DFT results

alpha-Dy2S3 was studied in DFT (LDA), where its lattice constant a equals 7.114 Å, its lattice constant b equals 3.807 Å and its lattice constant c equals 14.822 Å. In the lab, it shows a = 10.624, b = 3.866, c = 10.444 Å (X-ray diffraction, on the paper's own axes). tetragonal CsAuCl3 perovskite (space group I4/mmm) was studied in DFT-PBEsol, where its volume equals 29 Å³/atom. Experimentally, it has a volume of 30.49 Å³/atom (diffraction). TlBiTe2 (space group R-3m) was studied in hybrid DFT (HSE06), where its volume equals 36 Å³/atom. pyrite-type ZnS2 was studied in revPBE+D3, where its volume equals 17 Å³/atom. inverse spinel MgFe2O4 (space group Imma) was studied in rev-vdW-DF2, where its lattice constant a equals 5.871 Å, its lattice constant b equals 5.969 Å and its lattice constant c equals 8.282 Å. Within hybrid DFT (HSE06), the zinc molybdenum oxide Zn2Mo3O8 (space group P6_3mc) is found to have a lattice constant a of 5.741 Å and a lattice constant c of 9.973 Å. In experiments on it, a = 5.784 Å (hexagonal layered Mo3O8 type, powder XRD). Within DFT (r2SCAN), Rb4Ge(P2S6)2 (space group C2/c) is found to have a formation energy of -0.8 eV/atom. Within DFT (LDA), chalcopyrite CuAlTe2 is found to have a theoretical band gap of 1.2 eV. Measurements on it find a band gap of 2.06 eV (chalcopyrite, 300 K). α-quartz-type GaAsO4 (space group P3121) was studied in SCAN, where its bulk modulus equals 38 GPa. Within DFT (LDA), LaB6 (space group Pm-3m) is found to have an isotropic shear modulus of 142 GPa, an isotropic Young's modulus of 341 GPa, an isotropic Poisson's ratio of 0.201, an elastic constant C11 of 510 GPa, an elastic constant C12 of 29.8 GPa and an elastic constant C13 of 29.8 GPa. Experiment gives it a Young's modulus of 400 GPa, a Poisson's ratio of 0.2, a C11 of 453.3 GPa (single crystal, 300 K, sound velocity) and a C12 of 18 GPa (single crystal, 200 K, ultrasonic). epsilon-FeSi (space group P2_13) was studied in r2SCANh, where its theoretical least direct gap equals 0.38 eV. When it is measured, the smallest direct gap is 0.08 eV (single crystal, 4.2 K, infrared reflectivity and THz spectroscopy). scheelite-type CaMoO4 (on the r2SCAN structure) was studied in DD-r2SCANH with spin-orbit coupling, where its theoretical band gap equals 6.1 eV. As measured, it has a band gap of 4.5 eV (tetragonal scheelite, single crystal, optical absorption).